DFT results

Formula  Space group  Functional  Calculated bandgap energy [eV]  measured
GaAl4  R-3m  revTPSS  0.0  -
perovskite NaSbO3  Pnma  hybrid DFT (HSE06)  3.0  NaSbO3 (ilmenite, R-3): band gap = 3.6 eV
CsTl3Sn4S6  R3  DD-r2SCANH with spin-orbit coupling  1.8  -
Be3Zr2O7  P-421m  DFT (r2SCAN)  4.2  -
IrN2  P21/c  hybrid DFT (HSE06)  1.1  -
4H-ZnS  P63mc  DD-RSH-CAM with spin-orbit coupling  4.1  band gap = 3.85 eV (4H)
Sc2NbB5  Cmcm  DFT (r2SCAN)  0.0  -
CuN3  I41/amd  HSE06+D3  2.7  CuN3 (I41/a): band gap = 4.17 eV
beta-Zn3(PO4)2  -  r2SCANh  5.0  -
MgIn2GeP4  I-4  hybrid DFT (HSE06)  1.7  -
Cu4MgNb2Te8  I-4m2  hybrid DFT (HSE06)  1.5  -
WMoSe2S2  P-6m2  DD-RSH-CAM with spin-orbit coupling  0.7  WMoSe2S2 (alloy, P63/mmc): optical gap = 1.74 eV (nanostructure, UV-Vis absorbance)